DFT results

TiWN (P4/nmm, no. 129) was studied in PET-MAD-S 1.6 (machine-learned potential), where its elastic modulus C44 equals 102.7 GPa, its VRH Poisson's ratio equals 0.299, its longitudinal wave speed cL in a polycrystal equals 5.566 km/s, its speed of sound (shear waves, polycrystal) equals 2.982 km/s and its ΘD (elastic) equals 433.6 K. NbTa₂C₃ (I4/mmm, no. 139) was studied in r²SCAN, where its bulk modulus B0 equals 329 GPa. cassiterite (stannic oxide) (relaxed from the Pnnm structure) was studied in PET-OMAD-S (machine-learned potential), where its G_VRH equals 46.93 GPa, its VRH Young's modulus equals 129.7 GPa, its elastic modulus C11 equals 186.7 GPa, its elastic modulus C12 equals 185.9 GPa, its elastic modulus C13 equals 136.5 GPa and its elastic modulus C33 equals 387.4 GPa. In the lab, it shows a shear modulus of 101.7 GPa, a Young's modulus of 263 GPa (298 K), a C11 of 261.7 GPa (cassiterite (rutile structure), 298 K), a C12 of 177.2 GPa (single crystal), a C13 of 155.5 GPa (single crystal) and a C33 of 449.6 GPa (cassiterite (rutile structure), 298 K). Within PBEsol, NiCuAl (P3m1, no. 156) (remark: without LO-TO splitting) is found to have a maximum zone-center phonon frequency (no LO-TO splitting) of 347 cm⁻¹. Within PBE, hcp titanium ((0001) plane strained biaxially by -0.8%) is found to have a wavenumber of the lowest-lying optical phonon at the Brillouin zone centre (negative if imaginary) of 128.9 cm⁻¹. Within r²SCAN, AlB2-type MgB2 (P6/mmm) is found to have an intrinsic resistivity at 300 K of 6 micro-ohm cm. Experiment gives it a resistivity of 14.4 μΩ cm (polycrystal, 300 K, fully dense, minor MgO, four-probe). Within PET-OMAD-S (machine-learned potential), rock-salt HfC (Fm-3m) (at 8 GPa) is found to have a longitudinal wave speed cL in a polycrystal of 6.105 km/s, a speed of sound (shear waves, polycrystal) of 3.604 km/s and a ΘD (elastic) of 521.5 K. When HfC (NaCl type, Fm-3m) at ambient pressure is measured, the Debye temperature is 549 K (calorimetric). cubic zirconium mononitride ((001) plane strained biaxially by -0.75%) was studied in r²SCAN, where its in-plane ρ0 × λ (⊥ c) equals 6.606 10⁻¹⁶ Ω m², its (ρλ)_c equals 6.690 10⁻¹⁶ Ω m², its strain energy per atom equals 2.797 meV atom⁻¹ and its average of the two in-plane principal stresses (tension taken as positive) equals -4.941 GPa. Within PBEsol, zinc germanium dinitride (R3̄m, no. 166) ((0001) plane strained biaxially by +1%) is found to have a G_VRH of 93.82 GPa, a VRH Young's modulus of 243.6 GPa, an elastic modulus C11 of 410.5 GPa, an elastic modulus C12 of 116.5 GPa and an elastic modulus C13 of 88.48 GPa. Within r²SCAN, RhRu (P3m1) is found to have an in-plane ρ0 × λ (⊥ c) of 4.272 10⁻¹⁶ Ω m² and a (ρλ)_c of 7.571 10⁻¹⁶ Ω m². Within PBEsol, hcp hafnium metal (P6₃/mmc, no. 194) (shear strain of +3% between the [0001] and [112̄0] directions) (remark: doubtful) is found to have an avg. Fermi velocity vF of 3.571 10⁵ m/s. RuIrGeTi (P4mm, no. 99) was studied in r²SCAN, where its formation energy per atom equals -0.5 eV per atom.